C3H4I2O2 (P21/c), at a pressure of 1.5 GPa / HSE06+D3 / a 12.51 angstrom / b lattice parameter 6.345 angstrom / c lattice constant 8.418 angstrom / theoretical density 3.312 g/cm3 / mean nearest-neighbour (NN) spacing 1.289 angstrom / minimum first-shell coordination distance d_min of I 2.123 angstrom
C6H8N2O2 (P21/c), +2% (010) biaxial strain / HSE06+D3 / a 4.172 angstrom / b lattice parameter 8.822 angstrom / c lattice constant 8.960 angstrom / theoretical density 1.448 g/cm3 / mean nearest-neighbour (NN) spacing 1.162 angstrom / minimum first-shell coordination distance d_min of O 1.286 angstrom [lab value: C6H8N2O2 (P21/c): a = 3.997, b = 8.918, c = 8.925 Å (single crystal, 173 K, single-crystal X-ray diffraction, on the paper's own axes)]
BaTiAs2 (Cmcm) / r2SCAN / a 4.462 angstrom / b lattice parameter 18.48 angstrom / c lattice constant 5.151 angstrom / theoretical density 5.240 g/cm3 / mean nearest-neighbour (NN) spacing 2.679 angstrom
Co3PdTe8 (C2/m), -0.8% uniaxial strain along [010] / r2SCAN / a 11.17 angstrom / b lattice parameter 7.621 angstrom / c lattice constant 8.636 angstrom / theoretical density 7.606 g/cm3 / mean nearest-neighbour (NN) spacing 2.555 angstrom / minimum first-shell coordination distance d_min of Co 2.534 angstrom
Pd7Au (Fm-3m) / r2SCAN / a 7.884 angstrom / theoretical density 12.77 g/cm3 / mean nearest-neighbour (NN) spacing 2.787 angstrom
ordered BaS0.2Se0.8 (Immm) / HSE06 / a 4.654 angstrom / b lattice parameter 6.589 angstrom / c lattice constant 23.29 angstrom / theoretical density 4.811 g/cm3 / mean nearest-neighbour (NN) spacing 3.273 angstrom
In2Ge2O7 (Fd-3m), +1.5% biaxial strain in the (111) plane / HSE06 / a 9.772 angstrom / theoretical density 6.936 g/cm3 / mean nearest-neighbour (NN) spacing 1.941 angstrom / minimum first-shell coordination distance d_min of Ge 1.855 angstrom / maximum first-shell bond length around germanium 1.911 angstrom / strain along the (111) plane normal -1.565 %
HfZrNi2Au (Cmmm), -1% biaxial strain in the (001) plane / r2SCAN / a 9.741 angstrom / b lattice parameter 9.760 angstrom / c lattice constant 3.334 angstrom / theoretical density 12.24 g/cm3 / mean nearest-neighbour (NN) spacing 2.549 angstrom / minimum first-shell coordination distance d_min of Hf 2.580 angstrom
CsAgS3 (C2/c), -1% biaxial strain in the (001) plane / HSE06 / a 6.157 angstrom / b lattice parameter 13.63 angstrom / c lattice constant 7.784 angstrom / theoretical density 3.679 g/cm3 / mean nearest-neighbour (NN) spacing 2.428 angstrom / minimum first-shell coordination distance d_min of Ag 2.369 angstrom
LaYAl2O6 (Imm2), at a pressure of 12 GPa / r2SCAN / a 5.204 angstrom / b lattice parameter 7.338 angstrom / c lattice constant 5.237 angstrom / theoretical density 6.274 g/cm3 / mean nearest-neighbour (NN) spacing 1.950 angstrom / minimum first-shell coordination distance d_min of La 2.346 angstrom
Ca2Cu3PdGe2P2 (C2), +1.6% (001) biaxial strain / r2SCAN / a 5.831 angstrom / b lattice parameter 10.25 angstrom / c lattice constant 5.667 angstrom / theoretical density 5.730 g/cm3 / mean nearest-neighbour (NN) spacing 2.537 angstrom / minimum first-shell coordination distance d_min of Cu 2.388 angstrom
U2RuGa8 (P4/mmm), +0.8% uniaxial strain along [001] / PBEsol (remark: not the ground state) / a 4.234 angstrom / c lattice constant 10.95 angstrom / theoretical density 9.596 g/cm3 / mean nearest-neighbour (NN) spacing 2.750 angstrom / minimum first-shell coordination distance d_min of U 2.931 angstrom / maximum first-shell bond length around uranium 3.383 angstrom [lab value: unstrained U2RuGa8 (P4/mmm): a = 4.293, c = 11.059 Å (diffraction)]
Nb3VSe10 (Pm), +2% (001) biaxial strain / r2SCAN+D3(BJ) / a 8.299 angstrom / b lattice parameter 5.007 angstrom / c lattice constant 8.734 angstrom / theoretical density 5.124 g/cm3 / mean nearest-neighbour (NN) spacing 2.382 angstrom / minimum first-shell coordination distance d_min of Nb 2.276 angstrom
Sr2AgPd3Al4 (P-4m2) / r2SCAN / a 4.532 angstrom / c lattice constant 9.993 angstrom / theoretical density 5.746 g/cm3 / mean nearest-neighbour (NN) spacing 2.712 angstrom
ordered MgAs0.5P3.5 (P1), [001] axis strained uniaxially by -3% / HSE06 / a 5.172 angstrom / b lattice parameter 5.233 angstrom / c lattice constant 7.360 angstrom / theoretical density 2.870 g/cm3 / mean nearest-neighbour (NN) spacing 2.265 angstrom / minimum first-shell coordination distance d_min of Mg 2.582 angstrom
ZrMo2SnSe8 (P2/m), at a pressure of 4 GPa / r2SCAN+rVV10 / a 6.168 angstrom / b lattice parameter 3.545 angstrom / c lattice constant 11.75 angstrom / theoretical density 6.681 g/cm3 / mean nearest-neighbour (NN) spacing 2.602 angstrom / minimum first-shell coordination distance d_min of Mo 2.564 angstrom
PoBiBr (P3m1), +1% uniaxial strain along [11-20] / HSE06+D3 / a 4.349 angstrom / c lattice constant 6.568 angstrom / theoretical density 7.638 g/cm3 / mean nearest-neighbour (NN) spacing 3.097 angstrom / minimum first-shell coordination distance d_min of Bi 3.080 angstrom / maximum first-shell bond length around bismuth 3.133 angstrom
Pd4Ag (R-3m) / r2SCAN / a 2.782 angstrom / c lattice constant 34.43 angstrom / theoretical density 11.52 g/cm3 / mean nearest-neighbour (NN) spacing 2.777 angstrom / minimum first-shell coordination distance d_min of Pd 2.776 angstrom / maximum first-shell bond length around palladium 2.839 angstrom
Ti2WAl2 (C2/m) / r2SCAN / a 12.90 angstrom / b lattice parameter 4.474 angstrom / c lattice constant 2.815 angstrom / theoretical density 6.953 g/cm3 / mean nearest-neighbour (NN) spacing 2.643 angstrom / lattice parameter β (conventional cell) 101.4 degrees
TiNbCo4Ag2 (P-4m2) / PBEsol / a 3.641 angstrom / c lattice constant 7.787 angstrom / theoretical density 9.529 g/cm3 / mean nearest-neighbour (NN) spacing 2.575 angstrom
Fe2Mn3Pt (P-3m1), -1.2% (0001) biaxial strain / PBEsol / a 4.026 angstrom / c lattice constant 5.080 angstrom / theoretical density 10.98 g/cm3 / mean nearest-neighbour (NN) spacing 2.450 angstrom / minimum first-shell coordination distance d_min of Pt 2.520 angstrom / maximum first-shell bond length around platinum 2.540 angstrom
C6H6BrNO (P21) / rVV10 (remark: doubtful) / a 3.889 angstrom
Cd4ZnSTeSe3 (C2), +0.8% uniaxial strain along [010] / r2SCAN / a 6.042 angstrom / b lattice parameter 30.73 angstrom / c lattice constant 6.050 angstrom / theoretical density 5.392 g/cm3 / mean nearest-neighbour (NN) spacing 2.591 angstrom / minimum first-shell coordination distance d_min of Cd 2.559 angstrom
NbMo2S3Se3 (P3m1), [1-100] axis strained uniaxially by -0.5% / r2SCAN+D3(BJ) / a 3.278 angstrom / c lattice constant 18.76 angstrom / theoretical density 5.857 g/cm3 / mean nearest-neighbour (NN) spacing 2.463 angstrom / minimum first-shell coordination distance d_min of S 2.415 angstrom / maximum first-shell bond length around sulfur 2.443 angstrom